Computed values

Compound; Symmetry; Functional; Result; experiment
Ba2CaReO6; Fm-3m; DFT (r2SCAN); a 8.368 Å; a = 8.371 Å (diffraction)
Sr2Sn3O8; C2/m, #12; r2SCAN+D3(BJ)-ATM; electron effective mass m* 0.36 m_e; -